CdO (Fm-3m) / DFT-PBEsol / volume per atom 13.0 Å^3/atom [measured: volume = 12.94 Å³/atom (diffraction)]
MoWIr6Ge8 (R3), at 12 GPa / SevenNet-l3i5 (machine-learned potential) / volume per atom 14.3 Å^3/atom
Al5CoIrTa (P2), Pmm2 ordering / DFT-PBEsol / volume per atom 14.2 Å^3/atom
Al3As5BGa (R3m), R3m configuration, 7% heteroatomic pairs / DFT-r2SCAN / volume per atom 21.1 Å^3/atom